DFT results

GGA-PBEsol predicts that a sheet of SnBrI has a theoretical E_gap of 2.1 eV.
HSE06@PBE gives HfSiO4 (F-43m) a theoretical E_gap of 6.4 eV. In experiments on HfSiO4 (amorphous), the band gap is 6.0 eV.
HSE06@PBE gives GaN (-0.75% biaxial strain in the (0001) plane) a theoretical E_gap of 3.3 eV. As measured, unstrained GaN (2H, P63mc) has a band gap of 3.4 eV.
HSE gives α-quartz GeO2 a theoretical E_gap of 5.3 eV. Measurements on GeO2 (P3221) find a band gap of 6.6 eV (hexagonal, quartz type).
LDA gives KCoO2 (Cmme) (+3% biaxial strain in the (001) plane) a theoretical E_gap of 0.4 eV.
GGA-PBEsol predicts that BaEuNi4P4 (C2/m) (+2.4% biaxial strain in the (100) plane, other dimensions held) has a theoretical E_gap of 0.0 eV.
AM05 predicts that orthorhombic RuB2 (+1% uniaxial strain along [001]) has a theoretical E_gap of 0.0 eV. In the lab, unstrained RuB2 (orthorhombic layered, puckered boron honeycomb, Pmmn) shows a band gap of 0 eV (metallic, no gap).
HSE06@PBE gives LaBiAl2O6 (R32) (at 8 GPa) a theoretical E_gap of 4.1 eV.
HSE predicts that Cr2Te3 (R-3) has a theoretical E_gap of 0.0 eV.
PBE0@PBE predicts that Rb2PtF6 (P-3m1) (+1.5% shear strain between [11-20] and [1-100]) has a theoretical E_gap of 5.5 eV.
HSEsol predicts that rock-salt ZrS (Fm-3m) has a theoretical E_gap of 0.0 eV. Measurements on it find a band gap of 0 eV (NaCl type, a metal, no gap).
revTPSS gives Ge15Si (Pm) (at 1 GPa) (remark: doubtful: so small a gap may close between the k-points) a theoretical E_gap of 0.1 eV.
BLYP predicts that HfTiSi2 (P21/m) (+1% uniaxial strain along [010]) has a theoretical E_gap of 0.0 eV.
r²SCAN predicts that AlPO4 (I-4) has a theoretical E_gap of 6.5 eV. When AlPO4 (phase not stated) is measured, the optical gap is 8.1 eV.
PBE0@PBE predicts that α-LiGaO2 (R-3m) (+2.4% uniaxial strain along [11-20], other dimensions held) has a theoretical E_gap of 6.2 eV. Experimentally, unstrained LiGaO2 (Pna21) has a band gap of 5.6 eV (powder, optical band gap).
GGA-PBE predicts that Co3PtSi4 (R3) (+1.12% shear strain between [11-20] and [0001]) has a theoretical E_gap of 0.0 eV.
HSE06@PBE predicts that matlockite (PbFCl) (P4/nmm) (+3% biaxial strain in the (001) plane) has a theoretical E_gap of 4.5 eV. Experiment gives unstrained PbFCl (P4/nmm) a band gap of 5.2 eV (single crystal, reflection spectroscopy).
r²SCAN gives LaYLu2O6 (R32) (at 8 GPa) a theoretical E_gap of 4.1 eV.
GGA-PBEsol gives CaZrRh6Si4 (P6/mmm) a theoretical E_gap of 0.0 eV.
HSE06@PBE predicts that Ta2O5 (Cmmm) (-0.8% uniaxial strain along [001]) has a theoretical E_gap of 4.0 eV. In experiments on unstrained Ta2O5 (Amm2), the band gap is 4.0 eV (powder, diffuse reflectance).
LDA gives TiGaSb (Fdd2) (+1.6% biaxial strain in the (010) plane) a theoretical E_gap of 0.0 eV.
HSE06@PBE predicts that tetragonal LaOBiS2 (+1.5% uniaxial strain along [110]) has a theoretical E_gap of 1.3 eV. Experimentally, unstrained LaOBiS2 (layered BiS2-type, P4/nmm) has a band gap of 1.1 eV (ceramic, 300 K, ultraviolet photoemission).
HSE06@PBE predicts that In2Ga2AlN5 (C222) has a theoretical E_gap of 1.6 eV.
r²SCAN predicts that WCO4 (F-43m) (at 1.5 GPa) has a theoretical E_gap of 0.0 eV.
HSE gives SrAl2HfO6 (I-42m) a theoretical E_gap of 4.8 eV.
GGA-PBEsol gives Ga3P2As (P3m1) a theoretical E_gap of 1.2 eV.
LDA predicts that MgZn3F8 (Immm) has a theoretical E_gap of 3.9 eV.
optB88-vdW gives SrSi2 (Pnma) a theoretical E_gap of 0.5 eV. Measurements on SrSi2 (P4132) find a band gap of 0.04 eV (infrared optical conductivity).
r²SCAN gives matlockite-type BaFCl (P4/nmm) a theoretical E_gap of 6.0 eV.
HSE06@PBE predicts that AlB5N6 (Amm2) has a theoretical E_gap of 4.2 eV.
PBE0@PBE gives Ga4Se3S (P3m1) (-1.2% biaxial strain in the (0001) plane) a theoretical E_gap of 2.6 eV.
GW (G₀W₀@PBE) predicts that 4H-SiC has a theoretical E_gap of 3.1 eV. Measurements on it find a band gap of 3.26 eV (4H, 300 K).